Compound; Symmetry; Case; measured; Functional; Remark; Result
monoclinic Ni4Co2AuIn3; Pm; +1.5% (001) biaxial strain, out-of-plane dimension fixed; -; HSE; doubtful; "strain energy 4.967 meV/atom; direction-averaged in-plane stress σip (positive for tension) 3.032 GPa"
cubic TiAg2Al; Fm-3m; -; -; HISS; -; "electronic DOS in a window of about ±0.2 eV centered on the Fermi energy 0.393 states/eV per atom; Fermi velocity averaged over the Fermi surface 5.568 10⁵ m/s; Voigt–Reuss–Hill shear modulus 31.02 GPa; aggregate Young's modulus Y (VRH) 86.06 GPa; elastic tensor component C11 137.2 GPa; elastic tensor component C12 122.3 GPa"
tetragonal perovskite SrSnO3; -; +1.5% (001) biaxial strain; unstrained SrSnO3 (Pnma): volume 13.13 Å³/atom (diffraction); HSE; -; atomic volume 14 Å³/atom
monoclinic Au5In; P2/m; -; -; GGA-PBEsol; -; "cell parameter a 4.125 angstrom; b-axis length 4.158 angstrom; length of lattice vector c 6.464 angstrom; mass density 17.29 g/cm³; average nearest-neighbor distance 2.871 angstrom; lattice angle β of the conventional cell 107.7 °"
C15H10O2; P-1; at 2 GPa; -; GW (G₀W₀@r²SCAN); -; calculated E_gap 3.2 eV
monoclinic K2CeAg2S4; C2/m; under uniaxial strain of -1.5% in the [001] direction; -; GGA-PBEsol; -; calculated E_gap 0.4 eV
orthorhombic Ir8FeCo; Cmmm; -; -; MACE-MPA-0 (machine-learned potential); -; atomic volume 14 Å³/atom
orthorhombic HgPb3Se2Te2; Cmmm; -; -; GFN1-xTB (tight binding); without LO-TO splitting; highest optical phonon frequency at Γ 178 cm⁻¹
Sr2CoAl; R3m; -; -; DFT-LDA; -; calculated E_gap 0.0 eV
rhombohedral InSbSeTe2; R3m; -; -; r²SCAN+D3(BJ); -; relative energy vs. the R-3m ordering with 33% heteroatomic pairs -4.840 meV/atom
tetragonal Ba3GeTe4; P4/mmm; -; -; rSCAN; -; "photon energy at which the absorption coefficient reaches 10 μm⁻¹ 1.366 eV; optical reflectivity at a wavelength of 589 nm 15.53 %; index of refraction at 589 nm 1.945; extinction coefficient κ (λ = 589 nm) 0.733; index of refraction at 193 nm 1.673; extinction coefficient κ (λ = 193 nm) 1.771"
V4Si2CN; P-3m1; -; -; HSE; without LO-TO splitting; highest optical phonon frequency at Γ 707 cm⁻¹
tetragonal Fe2PtNiN; P4/mmm; P = 10 GPa; -; r²SCAN; -; "electronic DOS in a window of about ±0.2 eV centered on the Fermi energy 0.533 states/eV per atom; spin polarisation near the Fermi level -67.92 %; maximum spin magnetic moment on a single atom 2.803 Bohr magnetons; orbital moment of the most magnetic element 0.044 Bohr magnetons"
monoclinic Ta4NbV3Fe4; P2/m; -; -; r²SCAN; -; Debye characteristic temperature from elastic data 363.4 K
Y3Pd2Mg; P4/mmm; -; -; SevenNet-0 (machine-learned potential); -; "Voigt–Reuss–Hill shear modulus 16.78 GPa; aggregate Young's modulus Y (VRH) 45.81 GPa; elastic tensor component C11 82.69 GPa; elastic tensor component C12 53.68 GPa; elastic tensor component C13 47.22 GPa; elastic tensor component C33 60.04 GPa"
orthorhombic PbZrSe3; Pnma; -; -; r²SCAN; -; conduction-band effective mass 0.74 m0